Computed values

With PBE, we obtain for Ba3 O9 Ta1 Ti2 (space group P4/mmm, No. 123) a volume of 13.4 Å3/atom.
Calculations on Ta2WMoSi8 (space group Cmm2) with PBE yield a volume of 14.2 Å3/atom.
Calculations on an isolated sheet of Se1 Te1 Zr1 (same cell size and shape as MoSeTe) with PBE (remark: without LO-TO splitting) yield an ω_max(Γ) of 286 1/cm.
When C1 O2 (Pa-3) is measured, the volume is 14.82 Å³/atom (150 K, diffraction). With PET-OMat-S (machine-learned potential), we obtain for C1 O2 (space group P6_222, No. 180) a volume of 8.3 Å3/atom.